PBEsol gives Pt₅Al₃ (Cmmm) a formation energy of -0.92 eV atom⁻¹. In experiments on Pt5Al3 (Pbam), the formation enthalpy is -704 kJ/mol (quoted from the de Boer and Pretorius compilations).
PBEsol predicts that HgBe₄S₂Te₃ (R3m) has a formation energy of -0.40 eV atom⁻¹.
LDA predicts that titanium dioxide (Pmmn) (remark: doubtful: it includes the strain energy of another functional's geometry) has a formation energy of -3.32 eV atom⁻¹. Experiment gives TiO2 (phase not stated) a formation enthalpy of -944.7 kJ/mol, or -3.264 eV/atom (298 K).
PET-OMat-S (machine-learned potential) predicts that HfNbN₂ (P-6m2) (superlattice with 1/1 periodicity) has a formation energy of -1.42 eV atom⁻¹.
PET-OMat-S (machine-learned potential) predicts that Ti3AlN (P4/mbm) has a formation energy of -0.99 eV atom⁻¹.
PBEsol gives ZrAuAg2 (I4/mmm) a formation energy of -0.20 eV atom⁻¹.
HSE06 predicts that PtAl₄Si (R-3m) (remark: doubtful: it includes the strain energy of another functional's geometry) has a formation energy of -0.52 eV atom⁻¹.
r2SCAN predicts that ZnIn₂SnN₄ (Pmm2) has a formation energy of -0.03 eV atom⁻¹.
PBEsol predicts that Pb₂Sn₂S₃Se (Cm) has a formation energy of -0.50 eV atom⁻¹.
MACE-MPA-0 (machine-learned potential) gives LaZrPd₂Sb₂ (P-3m1) a formation energy of -0.95 eV atom⁻¹.
PBEsol predicts that HfZrRu2Bi2 (P-4m2) has a formation energy of -0.25 eV atom⁻¹.
r²SCAN+D3(BJ) predicts that Cd3STe2 (Cmc21) (remark: doubtful: it includes the strain energy of another functional's geometry) has a formation energy of -0.62 eV atom⁻¹.
MACE-MPA-0 (machine-learned potential) gives Ba₂Zn₂SiPb (P-6m2) a formation energy of -0.35 eV atom⁻¹.
HSE06 gives Ba₂ScVO₆ (Fm-3m) a formation energy of -3.08 eV atom⁻¹.
PBEsol gives AlSc₂In₃N₆ (P3m1) a formation energy of -0.75 eV atom⁻¹.
PBEsol gives Mn₂Co₃Al (Cmmm) a formation energy of -0.21 eV atom⁻¹.